crystal; space group; system; observed; theory; remark; result
Cu4InGa3O8; P2/m; neutral Cu vacancy (site 1 of 2), 32-atom cell; -; r²SCAN+D3(BJ)-ATM; -; "total spin moment per cell 1 μB; largest single-site spin moment (m_max) 0.154 μB"
GeSi₁₃; R3m; -; -; GGA-PBE; -; "a-axis lattice constant 3.880 Å; c 66.50 Å"
(111) L12 Zn₃Nb surface; -; 6.8 Å film; -; GGA-PBE; -; density of states within about 0.2 eV of the Fermi energy 0.970 states/eV per atom
SnSi₅; P2₁/m; neutral silicon vacancy defect (site 3 of 5), 24-atom cell, Sn-rich; -; PET-OMAD-S (machine-learned potential); -; formation energy E_f 2.1 eV
VOCl; Pmmn; sheet, 2 layers; -; rev-vdW-DF2; -; energy of cleavage 0.2 J/m²
CuVO₄; Imma; substitutional chromium impurity at the vanadium site, 25% Cr; -; rev-vdW-DF2; -; "a-axis lattice constant 5.696 Å; length of lattice vector b 6.098 Å; c 7.523 Å; average bond length at the dopant site (2 nearest neighbors) 1.638 Å; change in cell volume per atom -0.647 %"
(10-11) AlGaO₃ surface; R-3; 8.1 Å film; -; GGA-PBE; -; "mean NN distance 1.818 Å; extent of the slab's atomic coordinates along the surface normal 7.982 Å; shortest interatomic contact 1.745 Å"
W₆Ta; Fmmm; -; -; GGA-PBEsol; -; formation enthalpy 0.0 eV/atom
MgTa2O6; P42/mnm; (001) surface, 9.2 Å film; -; GGA-PBE; -; ionization potential 7.4 eV
(11-20) ZnCuS₂ surface; P3m1; 7.3 Å film; -; PBE+D4; doubtful: it includes the strain energy of another functional's geometry; specific surface energy 0.7 J/m²
InScCS; P3m1; neutral sulfur vacancy defect, 36-atom cell; -; GGA-PBEsol; -; "calculated largest energy gap near the Fermi level 0.865 eV; calculated E_gap (HOMO-LUMO) 0.865 eV"
Bi₈O₈Te₃Se; C2/m; -; -; r²SCAN+D4; -; calculated bandgap energy 0.3 eV
ordered Sc₀.₆Al₀.₂In₀.₂N; Cm; -; -; GGA-PBEsol; -; total (electronic + ionic) dielectric constant 42
AlPtMo₆; Pm-3; substitutional zinc impurity at the aluminum site, 1 in 4; -; GGA-PBE; -; "a-axis lattice constant 4.982 Å; average bond length at the dopant site (12 nearest neighbors) 2.776 Å; change in cell volume per atom -0.118 %"
AgCo; -; (11-20)-oriented slab, about 8 Å thick ({110} on the underlying cubic axes), with Rh for the outermost Ag; -; GGA-PBE; -; "density of states within about 0.2 eV of the Fermi energy 1.260 states/eV per atom; spin polarization near the Fermi level -75.05 %; largest single-site spin moment (m_max) 2.003 μB"
Al₉Co₇; Pm-3m; -; -; GGA-PBEsol; -; "density of states within about 0.4 eV of the Fermi energy 0.541 states/eV per atom; spin polarization near the Fermi level 10.45 %; largest single-site spin moment (m_max) 0.303 μB"
Mg; Fm-3m; (311) surface, 8.1 Å film; Mg (phase not stated): work function 3.66 eV (polycrystal, not well substantiated, photoelectric); r²SCAN; -; work function Φ 3.7 eV
TiO₂; Pnma; -; TiO2 (α): density 4.14 g/cm³; GGA-PBE; -; "a-axis lattice constant 5.983 Å; length of lattice vector b 3.775 Å; c 9.064 Å; mass per unit volume 2.591 g cm⁻³; mean NN distance 1.843 Å; shortest interatomic contact 1.787 Å"
PtNi₅Si₃; Amm2; -; -; r²SCAN; -; density of states within about 0.4 eV of the Fermi energy 0.283 states/eV per atom
Ni₂B; I4/mcm; -; -; GGA-PBE; -; density of states within about 0.4 eV of the Fermi energy 0.638 states/eV per atom
PdTe2; Pa-3; -; PdTe2 (P-3m1): volume 23.90 Å³/atom (113 K, diffraction); GGA-PBE; -; average volume per atom 25 Å³/atom
Sc2ZnGeO6; R3; neutral Sc vacancy (site 2 of 2), 40-atom cell; -; GGA-PBE; -; largest single-site spin moment (m_max) 0.463 μB
(10-10) InTe surface; P6₃/mmc; 11.2 Å film; -; GGA-PBE; -; "mean NN distance 3.069 Å; extent of the slab's atomic coordinates along the surface normal 9.853 Å; shortest interatomic contact 3.037 Å"
cotunnite (PbCl₂); -; (100) slab, 15.1 Å film; bulk PbCl2 (orthorhombic, Pnma): band gap 4.88 eV (298 K); WC; -; calculated bandgap energy 2.8 eV